BaHF (P-62m)
functional: vdW-DF-cx
heat of formation: -2.28 eV atom⁻¹

As3 Si3 Tl1 (Pbam)
functional: r2SCAN+rVV10
magnetization M: 0.00 μB per atom

KCuSe (P63/mmc)
functional: r2SCAN
D_calc: 4.18 g/cm3
E_compound − E_competing phases: 13 meV atom⁻¹
E_coh: 3.23 eV atom⁻¹

La3 Ni4 Si4 (I4/mmm)
functional: r2SCAN
D_calc: 6.26 g/cm3
E_compound − E_competing phases: 31 meV atom⁻¹
E_coh: 5.20 eV atom⁻¹
electronic DOS g(E_F): 0.79 per eV per atom

Cu1 Mg1 Si1 (P4/nmm)
functional: r2SCAN
magnetization M: 0.00 μB per atom

gamma-MoC (P-6m2)
functional: r2SCAN
D_calc: 8.66 g/cm3
E_compound − E_competing phases: -59 meV atom⁻¹
E_coh: 6.77 eV atom⁻¹
electronic DOS g(E_F): 0.19 per eV per atom
experiment: density 8.65 g/cm³ (γ, hexagonal)

Be1 K1 Li1 S2 (I-4m2)
functional: r2SCAN
V/N: 18.2 Å^3/atom

HfO2: monoclinic HfO2 with 1 C, 1 F and 3 H added, and 1 O removed, structure 0db894
functional: our DFT code (PBEsol)
energy relative to the starting structure: -3.10 eV

ZnSe, doped with 10^19.9 cm⁻³ Li, grown at 1000 °C with anion share 1
functional: VASP (PBEsol with hybrid band edges)
supersaturation of the dopant: -0.167 eV

Au2 Si4 Sr1 Th2 (P-6m2)
functional: PBE
V/N: 22.5 Å^3/atom

MoS2: monolayer MoS2 with 1 Mo and 3 Si added, structure c4dd64
functional: our DFT code (PBEsol)
energy relative to the starting structure: -2.68 eV

Ba1 Dy2 Ni1 O5 (Immm)
functional: r2SCAN
D_calc: 8.17 g/cm3
E_compound − E_competing phases: 4 meV atom⁻¹

Ba1 Si6 Th2 (P6/mmm), (10-12) surface
functional: r2SCAN+rVV10
vacuum work function: 3.68 eV

B2 IrGa
functional: PBE
V/N: 14.3 Å^3/atom
experiment: volume 13.55 Å³/atom (diffraction)

Ca3 N1 Sb1 (Pm-3m), (110) surface
functional: r2SCAN+rVV10
VBM depth below vacuum: 2.01 eV

Ag1 Ca1 Sb1 (Pnma)
functional: PBE
magnetization M: 0.00 μB per atom

ordered Mg0.5Cd0.5Cl2 (P2/m)
functional: r2SCAN+rVV10
heat of formation: -1.82 eV atom⁻¹

Ga1 Pt2 Sn2 (P-3m1)
functional: r2SCAN
V/N: 20.0 Å^3/atom

GaAs doped to 10^18.2 cm⁻³ with zinc, grown at 640 °C in 10^−1 bar of hydrogen with the anion chemical potential a fraction 0.4 of the way from the anion-poor to the anion-rich limit, and subsequently annealed at 475 °C
functional: our DFT code (r2SCAN)
remark: an upper limit
common logarithm of the compensating charge per cubic centimetre: 12

hexagonal NiSe (P63/mmc)
functional: r2SCAN
V/N: 16.1 Å^3/atom
experiment: volume 15.55 Å³/atom (diffraction)

K1 Te2 Y1 (R-3m)
functional: the study of doping limits (r2SCAN+rVV10, against HSE06's band edges)
p-type pinning energy relative to the VBM: -0.35 eV
E_CBM − E_pin for n-type doping: -0.75 eV

KRhPb4 (P4/nbm)
functional: PBE
D_calc: 8.25 g/cm3
E_coh: 3.20 eV atom⁻¹
electronic DOS g(E_F): 0.25 per eV per atom

N2 Se1 Th2 (P-3m1)
functional: r2SCAN+rVV10
D_calc: 9.42 g/cm3
E_compound − E_competing phases: -299 meV atom⁻¹
E_coh: 7.24 eV atom⁻¹
experiment: density 9.43 g/cm³ (Ce2O2S type, X-ray density, X-ray diffraction)

AuCu3-type YIn3 (Pm-3m), (111) surface
functional: r2SCAN+rVV10
surface energy: 0.86 J m-2

Ba1 S1 Se1 (C2/m)
functional: HSE06
calculated energy gap: 2.39 eV

As1 O4 Tl3 (P63)
functional: r2SCAN
V/N: 21.5 Å^3/atom

vacancy-ordered double perovskite Cs2TeBr6 (Fm-3m)
functional: HSE06
calculated direct gap E_g^dir: 2.77 eV

L12 ZrAl3 (Pm-3m)
functional: r2SCAN
magnetization M: 0.00 μB per atom

rutile TiO2 (P42/mnm)
functional: r2SCAN
D_calc: 4.25 g/cm3
E_compound − E_competing phases: 14 meV atom⁻¹
E_coh: 6.76 eV atom⁻¹
experiment: density 4.26 g/cm³ (rutile, specific gravity), cohesive energy 6.6 eV per atom (rutile)

2H delafossite AgAlO2
functional: r2SCAN+rVV10
heat of formation: -2.23 eV atom⁻¹

Cs1 Ge2 Ir2 (I4/mmm)
functional: r2SCAN
D_calc: 8.80 g/cm3
E_compound − E_competing phases: -47 meV atom⁻¹
E_coh: 4.85 eV atom⁻¹
electronic DOS g(E_F): 0.54 per eV per atom

S2 Sc1 Tl1 (P63/mmc), (11-20) surface, against: TiO2
functional: r2SCAN+rVV10
VBM depth below vacuum (semi-local functional): 4.27 eV
EA (semi-local DFT): 3.12 eV